| formula | symmetry | theory | volume [Å³/atom] | experimental value |
|---|---|---|---|---|
| monoclinic scandium oxide fluoride | P21/c | r2SCAN | 11 | volume 11.46 Å³/atom (diffraction) |
| CoPt3Al4 | Im-3m | r2SCAN | 14 | - |
| ScWN3 | R3c | HSE06 | 11 | - |
| nickelous nitrate (Ni(NO3)2) | P-1 | r2SCAN+U+rVV10 | 11 | Ni(NO3)2 (Pa-3): volume 10.85 Å³/atom (diffraction) |
| TbNi4In | F-43m | r2SCAN | 14 | - |
| disilver sulfide (Ag2S) | Fd-3m | r2SCAN | 20 | Ag2S (P21/c): volume 17.97 Å³/atom (diffraction) |
| LiZn3In5Te2Se9 | C2 | r2SCAN+rVV10 | 28 | - |
| ordered Mg0.5Cd0.5S | Pna21 | r2SCAN | 24 | - |
| rutile niobium(IV) oxide | - | r2SCAN | 12 | NbO2 (I41/a): volume 11.72 Å³/atom (diffraction) |
| Ti2Mn2GeAs | Pmc21 | r2SCAN | 15 | - |
| Nb7Tl2C6 | P-3m1 | r2SCAN | 14 | - |
| Ba7GdAlZrTi6O24 | R3m | r2SCAN | 13 | - |
| In7Ga24IrO48 | P1 | HSE06 | 11 | - |
| AlCr3O6 | R3 | r2SCAN | 9 | - |
| Tc3CO | P-3m1 | r2SCAN | 12 | - |
| TiRh3Ga2 | P-3m1 | r2SCAN | 14 | - |
| ordered Sn0.25Ge0.625Si0.125 | I-4 | HSEsol | 25 | - |
| Ba4Au2Sc2HfO8 | I4/mmm | r2SCAN | 18 | - |
| AlTi15O32 | Cmmm | r2SCAN+U | 10 | - |
| Dy2Ge3O9 | P-1 | r2SCAN | 12 | - |
| GaAlS3 | P31c | r2SCAN+rVV10 | 20 | - |
| Cu2B2SeS3 | C2 | r2SCAN+rVV10 | 15 | - |
| Sr7LaCu4V4O24 | P-43m | r2SCAN | 11 | - |
| Zn3CoSe4 | I-42m | r2SCAN | 22 | - |